Simulation summary

* hexagonal lanthana, -3% (0001) biaxial strain, out-of-plane dimension fixed: WC electron effective mass 1.20 mₑ
* tetragonal Pb2TiSnO6 (I4/m): LDA+U electron effective mass 0.33 mₑ
* tetragonal CaLiNiP2 (I-4m2): GGA-PBEsol formation energy -0.89 eV atom⁻¹
* Tl2O, sheet, -1.5% biaxial strain in its plane: GGA-PBEsol electron affinity χ 4.25 eV
* La2ScAlO6 (P4/mmm), at 3 GPa: WC calculated smallest direct gap 2.836 eV
* tetragonal BaSrNb2O6 (P4/mmm), +3% (100) biaxial strain, out-of-plane dimension fixed: GGA-PBE DOS within ~0.2 eV of E_F 0.284 states/eV per atom, mean in-plane stress (negative in compression) 10.63 GPa
* Hf3Al3C5 (P63/mmc), +2% biaxial strain in the (0001) plane: GGA-PBEsol DOS within ~0.4 eV of E_F 0.088 states/eV per atom, energy difference ΔE with respect to the unstrained lattice 14.49 meV atom⁻¹, mean in-plane stress (negative in compression) 9.555 GPa
* orthorhombic CoNi2Si6 (Immm): GGA-PBEsol DOS within ~0.2 eV of E_F 0.145 states/eV per atom
* monoclinic InGaAl6N8 (C2/m): MACE-MPA-0 (machine-learned potential) shear modulus (VRH average) 154.6 GPa, Young's modulus E in the Hill approximation 381.9 GPa, Poisson's ratio (Voigt–Reuss–Hill average) 0.235, longitudinal wave velocity of the polycrystalline aggregate 9.320 km s⁻¹, transverse sound velocity v_t of the polycrystalline aggregate 5.484 km s⁻¹, Θ_D (elastic) 861.8 K
* tetragonal Si2CGe (P-4m2), (001)-plane biaxial strain: -1%: LDA V/N 14.4 Å³ per atom
* Cu4SiCO6 (C2), at 2 GPa: GGA-PBE V/N 14.2 Å³ per atom
* rhombohedral Hf2ZrCN (R3m): SCAN DOS within ~0.2 eV of E_F 0.693 states/eV per atom
* monoclinic indium germanate, -0.5% axial strain in the [001] direction: GGA-PBEsol unit cell dimension a 6.663 Å, b-axis lattice constant 8.887 Å, cell length c 4.936 Å, ρ 5.658 g cm⁻³, average nearest-neighbor distance 1.823 Å, minimum first-shell distance around In 2.125 Å [experiment: In2Ge2O7 (C2/m): a = 6.647, b = 8.773, c = 4.918 Å (300 K, X-ray diffraction, on the paper's own axes)]
* orthorhombic MnFe3Pt2Pd2 (Pmmm), -2.4% axial strain in the [100] direction: GGA-PBEsol DOS within ~0.2 eV of E_F 1.066 states/eV per atom, spin polarisation of the electronic states near the Fermi level -38.72 %, maximum spin magnetic moment on a single atom 3.117 Bohr magnetons
* tetragonal Ba2BiNbO6 (P4/mmm), at p = 1.5 GPa: WC DOS within ~0.2 eV of E_F 0.120 states/eV per atom
* orthorhombic Ti2HfMoSi4 (Pmm2): GGA-PBE V/N 15.6 Å³ per atom
* cubic ordered Sn0.375Si0.625 (P-43m), at p = 2 GPa: PBE+D3(BJ) hole effective mass m_h* harmonically averaged over directions 0.179 mₑ
* cubic perovskite STO: vdW-DF-cx calculated E_g 1.84 eV [experiment: band gap = 3.2 eV (powder, photoelectrochemical photocurrent spectrum)]
* chalcopyrite copper gallium selenide: GGA-PBEsol (remark: doubtful: the gap is so narrow that the bands may be crossed or inverted) calculated smallest direct gap 0.139 eV [experiment: band gap = 1.68 eV (chalcopyrite)]
* monoclinic InGaAlSb3 (Cm): PBE+D3 formation energy -0.14 eV atom⁻¹
* rhombohedral AgIn (R-3m): GGA-PBEsol DOS within ~0.2 eV of E_F 0.335 states/eV per atom
* cubic Ti5SiN8 (F-43m), (001)-plane biaxial strain: +2%: r²SCAN V/N 10.6 Å³ per atom
* tetragonal Au2Cu2InSn (I4mm): r²SCAN V/N 17.9 Å³ per atom
* wurtzite indium(III) phosphide (P6_3mc), (0001)-plane biaxial strain: +2%: GGA-PBEsol (remark: without LO-TO splitting) highest phonon wavenumber at q = 0 (without LO–TO splitting) 322 1/cm [experiment: unstrained InP (zinc blende, F-43m): highest zone-centre phonon = 302 cm⁻¹ (confocal micro-Raman)]
* SiO2 (P6422), +3% uniaxial strain along [1-100]: r²SCAN average lateral strain -0.980 %
* hexagonal lithium bismuthide (Li3Bi) (P6_3/mmc): GGA-PBE electron effective mass 0.28 mₑ
* wurtzite aluminum antimonide (P6_3mc), (10-10)-plane biaxial strain: -1%: GGA-PBE energy difference ΔE with respect to the unstrained lattice 2.026 meV atom⁻¹, mean in-plane stress (negative in compression) -1.060 GPa
* MgP2SnS6, atomically thin sheet: HSEsol valence band maximum below the vacuum level 6.30 eV
* cubic Cu2WO4 (Fd-3m): SevenNet-l3i5 (machine-learned potential) (remark: without LO-TO splitting) highest phonon wavenumber at q = 0 (without LO–TO splitting) 824 1/cm
* D023 zirconium trialuminide (I4/mmm), (001)-plane biaxial strain: +1%: EAM (force field) energy difference ΔE with respect to the unstrained lattice 0.208 meV atom⁻¹, mean in-plane stress (negative in compression) 0.145 GPa
* tetragonal Hf2ZrTiO8 (P-4m2), at p = 6 GPa: HSE06 calculated E_g 3.80 eV
* tetragonal Ca2TiNbO6 (P4/mmm): GGA-PBEsol formation energy -3.05 eV atom⁻¹